Simulation summary

Compound  Space group  Method  Result  lab value
ZrTiRu2Rh2Al2  R3m  DFT-HSE06  calculated minimum direct energy gap 0.36 eV; ρ 8.64 g/cm^3; signed distance to the hull of all other phases (positive above) 13 meV/atom  -
WON  P2<sub>1</sub>/c  DFT-HSE06  calculated minimum direct energy gap 1.43 eV; calculated E<sub>gap</sub> with SO coupling 0.78 eV  -
Na4Zn3V3O12Cl  P63  DFT-HSE06  calculated minimum direct energy gap 5.23 eV  -
CuZnAsO<sub>4</sub>  P3<sub>1</sub>  r²SCAN+U  calculated minimum direct energy gap 1.93 eV  -
ScAlCO  R-3m  DFT-HSE06  calculated minimum direct energy gap 2.44 eV; ρ 3.59 g/cm^3; signed distance to the hull of all other phases (positive above) 12 meV/atom  -
CuAu-ordered InAlAs2  P-4m2  DFT-HSE06  calculated minimum direct energy gap 1.53 eV  -
Fe<sub>2</sub>PtSe<sub>9</sub>  P2<sub>1</sub>  DFT-r2SCAN  calculated minimum direct energy gap 0.49 eV  -
Zn(OH)2·H2O  R3  DFT-HSE06  calculated minimum direct energy gap 5.49 eV  -
In2GeS  I-42d  HSE06+D3  calculated minimum direct energy gap 0.81 eV; calculated E<sub>gap</sub> with SO coupling 0.79 eV; ρ 5.19 g/cm^3; signed distance to the hull of all other phases (positive above) 74 meV/atom  -
MoO3  P21  DFT-HSE06  calculated minimum direct energy gap 2.82 eV  MoO3 (orthorhombic alpha-MoO3, Pnma): smallest direct gap = 3.2 eV (nanostructure, diffuse reflectance spectroscopy)
TlNbSe<sub>3</sub>  P2<sub>1</sub>/c  DFT-HSE06  calculated minimum direct energy gap 0.67 eV  -
Gd<sub>3</sub>ScO<sub>6</sub>  Cmc2<sub>1</sub>  DFT-HSE06  calculated minimum direct energy gap 5.23 eV; calculated E<sub>gap</sub> with SO coupling 5.21 eV  -
B<sub>5</sub>As<sub>4</sub>P  I-4m2  DFT-HSE06  calculated minimum direct energy gap 1.60 eV; calculated E<sub>gap</sub> with SO coupling 1.53 eV; ρ 4.86 g/cm^3; signed distance to the hull of all other phases (positive above) 30 meV/atom  -
Ga2(SeO4)3  R-3  DFT-HSE06  calculated minimum direct energy gap 4.96 eV; ρ 4.02 g/cm^3; signed distance to the hull of all other phases (positive above) -14 meV/atom  density = 4.1 g/cm³ (rhombohedral, powder)
BeBON  R3m  DFT-r2SCAN  calculated minimum direct energy gap 6.73 eV  -
In<sub>2</sub>AsSe  P-3m1  HSE06+D3  calculated minimum direct energy gap 0.44 eV; calculated E<sub>gap</sub> with SO coupling 0.38 eV; ρ 5.67 g/cm^3; signed distance to the hull of all other phases (positive above) 48 meV/atom  -